Calculated properties

r²SCAN+U run on FeTa2O6 (P42/mnm) finished: min ω_opt(Γ) = 36 cm^-1
r²SCAN run on orthorhombic Gd2WO6 (P212121, no. 19) finished: min ω_opt(Γ) = 62 cm^-1
r²SCAN run on orthorhombic LaGdO3 (Pna21, no. 33) finished: min ω_opt(Γ) = 53 cm^-1
r²SCAN+rVV10 run on 2H-VS2 (P63/mmc, no. 194) finished: min ω_opt(Γ) = 31 cm^-1, highest Γ-point phonon frequency without LO–TO splitting = 447 cm^-1 [experimental value: VS2 (P-3m1): highest zone-centre phonon 390 cm⁻¹ (powder, 5 K, far-infrared absorption in a CsI pellet)]